We ran HSE06 on tetragonal DyCrO4 (I4122, no. 98) and found that its ε_inf is 4.08, its RI is 2.02, its Δn is 0.218, its sub-bandgap reflectance is 0.114 and its αel is 9.52 Å³ per formula unit. We ran r2SCAN on trigonal MgZnO2 (P3m1, no. 156) and found that its ε_inf is 3.44, its ionic dielectric constant is 3.73, its RI is 1.85, its Δn is 0.009, its sub-bandgap reflectance is 0.090 and its αel is 5.05 Å³ per formula unit. When trigonal HgP2 (P-3m1, no. 164) is calculated with HSE06, the ε_inf is 19.6, the RI is 4.43, the Δn is 1.315, the sub-bandgap reflectance is 0.399 and the αel is 14.1 Å³ per formula unit. We ran HSE06 on tetragonal Sr2YFe3O8 (P4/mmm, no. 123) and found that its ε_inf is 4.66, its RI is 2.16, its Δn is 0.041, its sub-bandgap reflectance is 0.135 and its αel is 22.9 Å³ per formula unit. We ran HSE06 on Mg3WN4 (Pmn21) and found that its ε_inf is 4.45, its RI is 2.11, its Δn is 0.073, its sub-bandgap reflectance is 0.127 and its αel is 13.1 Å³ per formula unit. When monoclinic TiV2O6 (C2/m, no. 12) is calculated with HSE06, the ε_inf is 4.96, the RI is 2.23, the Δn is 0.126, the sub-bandgap reflectance is 0.145 and the αel is 15.3 Å³ per formula unit. When KLiYF5 (P21/c) is calculated with HSE06, the ε_inf is 2.08, the RI is 1.44, the Δn is 0.013, the sub-bandgap reflectance is 0.033 and the αel is 6.83 Å³ per formula unit. When tetragonal Rb3TlF6 (I4/mmm, no. 139) is calculated with HSE06, the ε_inf is 1.98, the RI is 1.41, the Δn is 0.018, the sub-bandgap reflectance is 0.029 and the αel is 13.3 Å³ per formula unit. Experimentally, WSe2 (P63/mmc) has a refractive index of 4.5 (at 589 nm, only one index listed). Experimentally, WSe2 (layered, uniaxial, P63/mmc) has a size of the birefringence of 1.34 (at 1550 nm, optically negative, spectroscopic ellipsometry). When hexagonal WSe2 (P-6m2, no. 187) is calculated with HSE06, the ε_inf is 11.2, the RI is 3.34, the Δn is 1.299, the sub-bandgap reflectance is 0.291 and the αel is 11.5 Å³ per formula unit. When layered antiperovskite Li7O2Br3 (I4/mmm) is calculated with HSE06, the ε_inf is 3.26, the RI is 1.81, the Δn is 0.001, the sub-bandgap reflectance is 0.082 and the αel is 17.1 Å³ per formula unit. When monoclinic C4H5LiO6 (P21, no. 4) is calculated with r2SCAN and r2SCAN+rVV10, the ε_inf is 2.35, the ionic dielectric constant is 1.63, the RI is 1.53, the Δn is 0.109, the sub-bandgap reflectance is 0.044 and the αel is 10.8 Å³ per formula unit. When LaMo2O7F (P2/c) is calculated with r2SCAN, the ε_inf is 3.52, the ionic dielectric constant is 11.0, the RI is 1.88, the Δn is 0.256, the sub-bandgap reflectance is 0.093 and the αel is 19.7 Å³ per formula unit. When CuBe2GaTe4 (I-42m) is calculated with r2SCAN and r2SCAN+rVV10, the ε_inf is 8.66, the ionic dielectric constant is 1.58, the RI is 2.94, the Δn is 0.005, the sub-bandgap reflectance is 0.243 and the αel is 33.8 Å³ per formula unit. When monoclinic B3AsO6 (C2, no. 5) is calculated with r2SCAN, the ε_inf is 3.06, the ionic dielectric constant is 11.4, the RI is 1.75, the Δn is 0.232, the sub-bandgap reflectance is 0.074 and the αel is 10.4 Å³ per formula unit. We ran r2SCAN+U on double perovskite Sr2CoNbO6 (Fm-3m, no. 225) and found that its ε_inf is 5.67, its ionic dielectric constant is 16.0, its RI is 2.38, its Δn is 0.000, its sub-bandgap reflectance is 0.167 and its αel is 17.1 Å³ per formula unit. We ran r2SCAN on monoclinic LaMoO4F (C2/m, no. 12) and found that its ε_inf is 3.01, its ionic dielectric constant is 5.33, its RI is 1.74, its Δn is 0.061, its sub-bandgap reflectance is 0.072 and its αel is 12.5 Å³ per formula unit.